Simulation summary

| Formula | Symmetry | System | Method | Remark | Result | observed |
|---|---|---|---|---|---|---|
| AuAgZn2 | Fm-3m | - | PET-OMAD-S (machine-learned potential) | - | volume per atom 15 Å^3/atom | volume 15.60 Å³/atom (diffraction) |
| HAsSe3 | R-3 | - | PBE+D3 | - | D(E) averaged from about 0.2 eV below to about 0.2 eV above E<sub>F</sub> 0.503 states/eV per atom | - |
| tetragonal ordered Mg<sub>0.5</sub>Zn<sub>0.5</sub>O | P-4m2 | -1.6% biaxial strain in the (110) plane | PET-OMat-S (machine-learned potential) | - | volume per atom 12 Å^3/atom | - |
| Mn7Pt15Zn6 | P-3m1 | - | DFT (PBE) | - | heat of formation -0.3 eV/atom | - |
| hexagonal CoAg | P-6m2 | -1% biaxial strain in the (11-20) plane | DFT (PBEsol) | - | a-axis lattice constant 2.651 angstrom; c-axis lattice parameter 4.430 angstrom; ρ 10.18 g/cm^3; average distance from each atom to its closest neighbor 2.651 angstrom; min. Co–1NN distance 2.651 angstrom; maximum distance from Co to its first-shell neighbors 2.702 angstrom | - |
| orthorhombic Cd<sub>3</sub>MgZnSeTe<sub>4</sub> | C222 | - | DFT (PBE) | - | heat of formation -0.6 eV/atom | - |
| trigonal Mg<sub>2</sub>HgCo<sub>3</sub>O<sub>6</sub> | P3m1 | - | CHGNet 0.3.0 (machine-learned potential) | - | volume per atom 11 Å^3/atom | - |
| W3VS7Se | P3m1 | - | DFT (PBEsol) | doubtful: it includes the strain energy of another functional's geometry | heat of formation -0.9 eV/atom | - |
| monoclinic AgAlB<sub>4</sub>C<sub>4</sub> | P2/m | -0.5% uniaxial strain along [001] | DFT (PBE) | - | volume per atom 10 Å^3/atom | - |
| orthorhombic In<sub>2</sub>GaSb<sub>3</sub> | Imm2 | +1.2% uniaxial strain along [100] | DFT (PBEsol) | - | volume per atom 33 Å^3/atom | - |
| monoclinic Pb<sub>2</sub>SbTaS<sub>6</sub> | C2/m | - | SevenNet-l3i5 (machine-learned potential) | - | frequency of the lowest Γ-point optical mode (negative values denote imaginary frequencies) -61.35 cm-1 | - |
| MgHg2SeTe2 | P3m1 | on the lattice of MgCd2SeTe2 | PET-MAD-S 1.6 (machine-learned potential) | - | Voigt–Reuss–Hill shear modulus 12.18 GPa; Hill-averaged Young's modulus 33.33 GPa; elastic stiffness constant C<sub>11</sub> 62.72 GPa; elastic stiffness constant C<sub>12</sub> 32.93 GPa; elastic stiffness constant C<sub>13</sub> 29.64 GPa; elastic stiffness constant C<sub>33</sub> 68.94 GPa | - |